Task: estimate the PBEsol+D3(BJ) result for orthorhombic Cs3NaS4 (Immm).
Answer: mean atomic volume 32 Å³/atom

Q: What does DFT-PBEsol give for orthorhombic TaVMo (Imma)?
A: The mean atomic volume is 16 Å³/atom.

When C12H12S4 (P21/c) at ambient pressure is measured, the volume is 10.66 Å³/atom (296 K, diffraction).
Task: estimate the SevenNet-0+D3(BJ) (machine-learned potential) result for monoclinic C12H12S4 (P21/c) (pressurized to 2 GPa).
Answer: mean atomic volume 9 Å³/atom

Q: What does SevenNet-0 (machine-learned potential) give for NaAgSe (Cmme) (remark: doubtful: it relaxed to a cell whose proportions differ from the given one's by over 8%)?
A: The mean atomic volume is 28 Å³/atom.

As measured, unstrained Ca2Ta2O7 (Fd-3m) has a volume of 12.67 Å³/atom (diffraction).
Task: estimate the DFT (r2SCAN) result for cubic pyrochlore Ca2Ta2O7 (biaxial ε∥ = -1%, (001) plane).
Answer: mean atomic volume 13 Å³/atom

Q: What does r²SCAN+D3(BJ) give for AlSCl (P21/m)?
A: The mean atomic volume is 24 Å³/atom.

Q: What does PET-MAD-S 1.6 (machine-learned potential) give for orthorhombic TiNbRu3Al3 (Pmm2)?
A: The mean atomic volume is 15 Å³/atom.

As measured, unstrained Ag6GeSO8 (I41/amd) has a volume of 14.42 Å³/atom (diffraction).
Task: estimate the SevenNet-l3i5 (machine-learned potential) result for tetragonal Ag6GeSO8 (I41/amd) (biaxial ε∥ = +1%, (001) plane).
Answer: mean atomic volume 15 Å³/atom

Q: What does DFT-PBEsol give for rhombohedral V2Mn3CoSi2 (R3m)?
A: The mean atomic volume is 11 Å³/atom.

Task: estimate the DFT (r2SCAN) result for trigonal V2Re7 (P-3m1).
Answer: mean atomic volume 14 Å³/atom

Task: estimate the PET-MAD-S 1.6 (machine-learned potential) result for orthorhombic LaRu2Si (Cmcm) (pressurized to 8 GPa).
Answer: mean atomic volume 18 Å³/atom

Task: estimate the PET-OMAD-S (machine-learned potential) result for tetragonal ZrCd2 (I41/amd).
Answer: mean atomic volume 21 Å³/atom

Q: What does PET-MAD-S 1.6 (machine-learned potential) give for half-Heusler TiPtGe (F-43m) (-0.75% uniaxial strain along [110])?
A: The mean atomic volume is 17 Å³/atom.

Q: What does DFT-PBEsol give for hexagonal Pd2AsTe (P-6m2)?
A: The mean atomic volume is 19 Å³/atom.

Q: What does MACE-MPA-0 (machine-learned potential) give for tetragonal Al3Cu4 (I4/mmm)?
A: The mean atomic volume is 13 Å³/atom.

Task: estimate the DFT (r2SCAN) result for rhombohedral In4PSb3 (R3m).
Answer: mean atomic volume 33 Å³/atom

Experiment gives Rb2PtCl6 (Fm-3m) a volume of 26.82 Å³/atom (diffraction).
Task: estimate the r²SCAN+D3(BJ)-ATM result for vacancy-ordered double perovskite Rb2PtCl6 (Fm-3m).
Answer: mean atomic volume 27 Å³/atom

Task: estimate the DFT (r2SCAN) result for monoclinic Ca2RuBiO6 (C2/m).
Answer: mean atomic volume 14 Å³/atom

Q: What does TPSS give for In4GaAlAs6 (Cm)?
A: The mean atomic volume is 27 Å³/atom.

Q: What does DFT (r2SCAN) give for trigonal V3NbAl2N2 (P3m1)?
A: The mean atomic volume is 12 Å³/atom.

Task: estimate the DFT-PBEsol result for cubic CoIr3 (Pm-3m).
Answer: mean atomic volume 13 Å³/atom

In experiments on C2H6Cd (P21/c), the volume is 11.16 Å³/atom (150 K, diffraction).
Task: estimate the r²SCAN+D3(BJ) result for monoclinic C2H6Cd (P21/c).
Answer: mean atomic volume 10 Å³/atom

Q: What does SevenNet-0 (machine-learned potential) give for rhombohedral Na4BaAs2 (R-3m) (biaxial ε∥ = +1%, (10-10) plane)?
A: The mean atomic volume is 28 Å³/atom.

Task: estimate the DFT (r2SCAN) result for HfWV2C4 (C2/m).
Answer: mean atomic volume 10 Å³/atom

Task: estimate the DFT-PBEsol result for rhombohedral LaPdCuZn (R3m) (biaxial ε∥ = -1.5%, (0001) plane).
Answer: mean atomic volume 19 Å³/atom

Task: estimate the PET-OMat-S (machine-learned potential) result for ZrRhP (Pnma).
Answer: mean atomic volume 15 Å³/atom

Task: estimate the DFT-PBEsol result for Pd2Cu13 (P-1) (+3% biaxial strain in the (001) plane).
Answer: mean atomic volume 12 Å³/atom

Q: What does Stillinger-Weber (force field) give for trigonal HgZn3S4 (P3m1)?
A: The mean atomic volume is 21 Å³/atom.

In the lab, GeO2 (P3121) shows a volume of 13.53 Å³/atom (diffraction).
Task: estimate the AM05 result for hexagonal GeO2.
Answer: mean atomic volume 14 Å³/atom

Q: What does MACE-MPA-0 (machine-learned potential) give for triclinic Rb2K2Ag2AsP (P1) (ordered P1 structure with 50% unlike-atom pairs)?
A: The mean atomic volume is 31 Å³/atom.

Q: What does PET-OMat-S (machine-learned potential) give for RuCo3Ge3Si (R3)?
A: The mean atomic volume is 13 Å³/atom.

Task: estimate the DFT (LDA) result for rhombohedral TiMoCN (R3m).
Answer: mean atomic volume 10 Å³/atom